Calculated properties

GFN1-xTB (tight binding) run on AlAs (P4_2/mnm, No. 136) (remark: without LO-TO splitting) finished: highest phonon wavenumber at q = 0 (without LO–TO splitting) = 354 cm^-1; vs experiment: AlAs (zinc blende, F-43m): highest zone-centre phonon = 363 cm⁻¹ (Raman)
r²SCAN run on AgSn3 (P4/mmm, No. 123) (remark: without LO-TO splitting) finished: highest phonon wavenumber at q = 0 (without LO–TO splitting) = 97 cm^-1
r²SCAN run on Ta4WN5 (P-6m2, No. 187) finished: atomic volume = 10.7 Å³ per atom
PET-MAD-S 1.6 (machine-learned potential) run on LuWN3 (Pm, No. 6) finished: bulk modulus = 125 GPa
PET-OMat-S (machine-learned potential) run on CaYCuZn (F-43m, No. 216) finished: polycrystalline P-wave velocity = 4.076 km/s, speed of sound (shear waves, polycrystal) = 2.195 km/s, Debye temperature from elastic constants = 258.8 K
MACE-MPA-0 (machine-learned potential) run on Cs6Au4BrCl (I4/mmm, No. 139) finished: atomic volume = 40.5 Å³ per atom
mTASK run on CdZnSSe (P3m1, No. 156) finished: calculated direct band gap = 2.622 eV; vs experiment: Cd0.5Zn0.5S0.5Se0.5 (wurtzite, P63mc): band gap = 2.43 eV (film, 300 K, optical transmission)
HSEsol run on ordered Hf0.25Zr0.75Ga (Cm, No. 8) finished: calculated band gap = 0.00 eV